DFT results

Formula, Space group, Case, Method, Result, experiment
double perovskite Sr2YOsO6, -, -, HSE06 hybrid DFT, calculated least direct gap 2.41 eV; calculated band gap with spin-orbit coupling 2.08 eV, -
huntite-type NdFe3(BO3)4, -, -, r²SCAN+U, energy of formation -2.5 eV per atom, -
AgCuIn2Te2Se2, C2, -, HSE06 hybrid DFT, calculated least direct gap 0.78 eV; calculated band gap with spin-orbit coupling 0.61 eV, -
layered perovskite Sr2RuO4, -, -, "r²SCAN+DMFT at 600 K, paramagnetic, with an assumed rate for phonons", resistivity at 600 K by DMFT 175 μΩ cm, -
ordered MgGe0.5Si0.5N2, Pc, -, HSE06 hybrid DFT, calculated band gap 4.9 eV, -
ordered BeTe0.5S0.5, I-42d, -, HSE06 hybrid DFT, calculated least direct gap 2.99 eV, -
Ag2ZnGeS4, I-42m, (110) surface, r²SCAN+rVV10, surface energy 0.6 J/m², -
ScTi3N4, R-3m, -, r2SCAN meta-GGA, shear modulus 197 GPa; Young's modulus 476 GPa, -
Y3InO6, R-3, -, r²SCAN0, calculated least direct gap 6.55 eV; density 5.56 g/cm³; energy above competing phases 6 meV/atom, "Y1.5In0.5O3 (alloy, Ia-3): band gap 4.7 eV (film, UV-vis transmission)"
Ho5GaS4, I4/m, -, r2SCAN meta-GGA, shear modulus 59 GPa; Young's modulus 145 GPa, -
CdSn3Ta2O9, Cm, -, r2SCAN meta-GGA, calculated least direct gap 2.72 eV, -
CuMg2GaSe4, I-4, -, DD-r²SCANH with spin-orbit coupling, excess of the least direct gap over the band gap by DD-r2SCANH 0.00 eV, -
Li2CrF6, P42/mnm, -, r²SCAN+U, density 3.26 g/cm³; energy above competing phases -51 meV/atom, -
Mg2Pd5Sn(001), Pbam, -, r2SCAN meta-GGA, surface energy 1.4 J/m², -
Ca3PbS4, Pmmm, -, HSE06 hybrid DFT, calculated band gap 2.6 eV, -
Lu2Hf2O7, C2/m, -, r²SCAN0, static permittivity 9, -
MgGeTeO6, P-31c, "temperature: 300, mass of: Mg, mass: 12.0", "Boltzmann equation in r²SCAN, with Mg's mass set to 12", "mean lattice thermal conductivity at 300 K by the Boltzmann equation in r2SCAN, with one element's mass changed 13.68 W/(m K); lattice thermal conductivity in its best direction at 300 K by the Boltzmann equation in r2SCAN, with one element's mass changed 16.96 W/(m K); lattice thermal conductivity in its worst direction at 300 K by the Boltzmann equation in r2SCAN, with one element's mass changed 7.11 W/(m K); ratio of the best direction's lattice thermal conductivity to the worst's at 300 K by the Boltzmann equation in r2SCAN, with one element's mass changed 2.39; mean lattice thermal conductivity with one isotope of each element at 300 K by the Boltzmann equation in r2SCAN, with one element's mass changed 14.23 W/(m K); mean width of the phonons, as a share of their frequency, at 300 K by the Boltzmann equation in r2SCAN, with one element's mass changed 1.21 %", -
SrBi2, Cmcm, -, r²SCAN+rVV10, plasma frequency along a 5.59 eV; plasma frequency along b 1.50 eV; plasma frequency along c 5.15 eV; highest plasma frequency of any direction 5.59 eV, -
Li2AuGa(331), F-43m, -, r2SCAN meta-GGA, surface energy 0.9 J/m², -
zinc-blende ZnO, -, -, phonons at Γ and the response to a field (r²SCAN), "static permittivity, as AMSET was given it 9.3; polar phonon's effective energy 69 meV", -
matlockite-type BaClF, P4/nmm, -, HSE06 hybrid DFT, calculated least direct gap 6.80 eV, -
GaP3O9, Cc, -, r2SCAN meta-GGA, "electronic permittivity 2.62; lowest optical vibration at Γ 82 cm⁻¹; highest vibration at Γ, with the longitudinal shift 1341 cm⁻¹; mean frequency of the polar vibrations 319 cm⁻¹", -
R-phase BiFeO3, -, -, Boltzmann equation in r²SCAN+U, "share of the lattice thermal conductivity that is tunnelling between modes at 300 K by the Boltzmann equation in r2SCAN+U 13.80 %; mean width of the phonons, as a share of their frequency, at 300 K by the Boltzmann equation in r2SCAN+U 4.73 %", -
Ba3InN, Imma, -, rev-vdW-DF2, calculated band gap 0.0 eV, -
Y2CS, R-3m, -, r2SCAN meta-GGA, shear modulus 80 GPa; Young's modulus 194 GPa, -
Na8Sr, I4/mmm, -, r2SCAN meta-GGA, volume 40 Å³ per atom, -
Gd2W2O9, P2_1/c, -, r²SCAN+U, volume 12 Å³ per atom, -
MgCo2Mn2O8, Imm2, -, r²SCAN+U, bulk modulus 160 GPa, -
Mg2ZnSeS2, Cmc2_1, -, HSE06 hybrid DFT, calculated band gap 3.9 eV, -
chalcopyrite MgSiAs2, -, -, Boltzmann equation in the hybrid HSE06, "share of the lattice thermal conductivity that is tunnelling between modes at 300 K by the Boltzmann equation in HSE06 0.63 %; ratio of the best direction's lattice thermal conductivity to the worst's at 300 K by the Boltzmann equation in HSE06 1.00; lattice thermal conductivity in its worst direction at 300 K by the Boltzmann equation in HSE06 19.91 W/(m K); mean width of the phonons, as a share of their frequency, in HSE06 at 300 K 0.5 %; mean lattice thermal conductivity at 300 K by the Boltzmann equation in HSE06 19.93 W/(m K)", -
Na2MnSiO4, Pc, -, "r²SCAN, with HSE06's ε∞", "largest coupling of a longitudinal thickness vibration 9.5 %; largest longitudinal piezoelectric voltage coefficient 186.7 mV m/N; largest harvesting figure e31,f²/ε 12.7 GPa; largest coupling of a shear thickness vibration 17.7 %", -
La3In4Ge(101), I4/mcm, -, r²SCAN+rVV10, work function 3.6 eV, -